With evGW0@PBEsol, we obtain for C5H5ClIN (space group P2_1/m, #11) ([001] axis strained uniaxially by -2.25%) a calculated band gap of 4.82 eV.
With LAK, we obtain for In5PAs4 (space group Imm2, #44) (remark: doubtful: it includes the strain energy of another functional's geometry) a ΔHf of -0.44 eV/atom.
With DFT (r2SCAN), we obtain for BiHgSrNa (space group F-43m, #216) (under biaxial strain of -1.5% in the (001) plane) (remark: doubtful: two programs disagree under PBEsol) a hole eff. mass (directional harmonic avg.) of 0.263 m₀.
Calculations on Al4SiC4 (space group P63mc) with PBEsol+D3(BJ) yield a hole eff. mass (directional harmonic avg.) of 1.064 m₀.
Calculations on Cs4Au2PBi (space group Amm2, #38) with DFT (PBEsol) (remark: without LO-TO splitting) yield a highest Γ-point phonon frequency of 309 1/cm.
Calculations on Ni2Au7 (space group P-31m, #162) with TM (remark: doubtful: the average over energy may be far from the value at the Fermi level itself, and can even change the other way) yield a D(E) averaged from about 0.2 eV below to about 0.2 eV above EF of 0.618 states/eV per atom.
Calculations on HgN3 (space group P2_1/c, #14) (at p = 2 GPa) with HSE06+D3 yield a mean atomic volume of 15.8 Å³/atom.
Calculations on CuCo7Ta3Mo (space group P3m1, #156) with PET-OMat-S (machine-learned potential) yield an elastic stiffness constant C44 of 63.79 GPa, a Hill-averaged Poisson ratio of 0.317, an aggregate compressional wave velocity VP of 5.173 km s⁻¹, a polycrystalline transverse sound velocity of 2.679 km s⁻¹ and a Debye temperature ΘD from the average sound velocity of 383.5 K.
Calculations on In2NaAgSe4 (space group I-42m, #121) with MN15 yield a calculated lowest direct band-gap energy E_dir of 2.428 eV.
Calculations on BiSn2Ag12P (space group I4/mmm, #139) with DFT (r2SCAN) yield a mass per unit volume of 9.803 g/cm^3, an average nearest-neighbor distance of 2.926 Å, a lattice constant a of 6.055 Å, a lattice constant c of 16.37 Å and a mean distance d_avg of the 12 nearest atoms from the P site of 2.939 Å.
Calculations on C4H9PO4S (space group Pc, #7) ([001] axis strained uniaxially by +3%) with r²SCAN+D3(BJ) (remark: doubtful) yield a me* of 3.86 m₀.
Calculations on CaSrP4 (space group C2, #5) (at p = 1 GPa) with DFT (r2SCAN) (remark: doubtful: the k-mesh, or the interpolation on it, may be too coarse) yield a D(E) averaged from about 0.2 eV below to about 0.2 eV above EF of 0.239 states/eV per atom.
Calculations on Zn2Nb (space group I4/mmm, #139) with RPA@r²SCAN (remark: doubtful: it includes the strain energy of another functional's geometry) yield a ΔHf of -0.10 eV/atom.
Calculations on Al3Ga2NP4 (space group R3m, #160) with PET-MAD-S 1.6 (machine-learned potential) yield a mean atomic volume of 18.2 Å³/atom.
With HSE12, we obtain for CuCo3W2 (space group R-3m, #166) a bulk modulus of 236 GPa.
Calculations on Cr (space group Im-3m) with DFT (PBEsol) (remark: doubtful: two programs disagree under PBEsol) yield an absorption index k at 589 nm of 4.197 and an absorption index k at 193 nm of 1.731.
With hybrid DFT (HSE06), we obtain for ScYO3 (space group Pmn2_1, #31) a lattice constant a of 3.155 Å, a length of lattice vector b of 6.049 Å, a lattice constant c of 12.17 Å, a mass per unit volume of 5.202 g/cm^3 and an average nearest-neighbor distance of 2.166 Å. When ScYO3 (perovskite, Pnma) is measured, the density is 4.931 g/cm³ (from unit-cell volume).
With DFT (r2SCAN), we obtain for RhNiRu4Ta2 (space group P4/mmm, #123) a mean atomic volume of 14.1 Å³/atom.
Calculations on tetragonal YOCl with DFT (r2SCAN) yield a ΔHf of -3.46 eV/atom. In the lab, YOCl (P4/nmm) shows a formation enthalpy of -1020 kJ/mol (powder, 298 K, oxide melt drop solution calorimetry).
With r²SCAN+D3(BJ)-ATM, we obtain for C6H9N3S2 (space group P2_1, #4) (under biaxial strain of -1.2% in the (001) plane) an E(ε) − E(0) of 0.190 meV atom⁻¹ and an average of the two in-plane principal stresses (tension taken as positive) of -0.157 GPa.
Calculations on Al3Cu8CoTi4 (space group P4/mmm, #123) with EAM (force field) (remark: doubtful: it relaxed to a cell whose proportions differ from the given one's by over 8%) yield a softest optical mode frequency at q = 0 (negative if unstable) of 36.16 1/cm.
Calculations on HfCdCu2Se4 (space group I-42m, #121) ([001] axis strained uniaxially by -0.5%) with GLLB-SC yield a calculated lowest direct band-gap energy E_dir of 2.299 eV.
Calculations on GaAlN2 (space group P3m1, #156) (P3m1-ordered, unlike-pair fraction 38%) with r²SCAN0 (remark: doubtful: it includes the strain energy of another functional's geometry) yield a ΔE relative to the P3m1 ordered structure (25% unlike pairs) of 0.218 meV atom⁻¹.
With vdW-DF3-opt2, we obtain for C4H6I2N2Zn (space group Cmcm) a mean atomic volume of 16.6 Å³/atom. As measured, it has a volume of 17.37 Å³/atom (220 K, diffraction).
Calculations on Cs5AgAs2 (space group R-3m) with WC yield a Debye temperature ΘD from the average sound velocity of 114.1 K.
Calculations on InGa3Al4N2P6 (space group Cm) with hybrid DFT (HSE06) yield a calculated band gap of 0.00 eV.
With PBEsol+SOC, we obtain for Ni3PtCo2 (space group P3m1, #156) a calculated band gap of 0.00 eV.
Calculations on FeV (space group P4/nmm, #129) with r²SCAN-L (remark: doubtful) yield a ΔHf of -0.14 eV/atom.
Calculations on LaCuZnGe2 (space group I-4m2) with vdW-DF-C09 yield a ΔHf of -0.52 eV/atom.
Calculations on Sn2RbCsO3 (space group R-3m, #166) with hybrid DFT (HSE06) yield a calculated lowest direct band-gap energy E_dir of 1.832 eV and a hole eff. mass (directional harmonic avg.) of 0.272 m₀.
Calculations on C2H8N2 (space group P2_1/c, #14) (at p = 2 GPa) with HSE06+D3 yield a mean atomic volume of 6.3 Å³/atom. When C2H8N2 (P21/c) at ambient pressure is measured, the volume is 7.22 Å³/atom (296 K, diffraction).
With DFT (r2SCAN), we obtain for V2ZrC2 (space group Immm, #71) a mass per unit volume of 5.844 g/cm^3, an average nearest-neighbor distance of 2.073 Å, a lattice constant a of 3.116 Å, a length of lattice vector b of 3.999 Å, a lattice constant c of 9.903 Å and a mean distance d_avg of the 4 nearest atoms from the Zr site of 2.301 Å.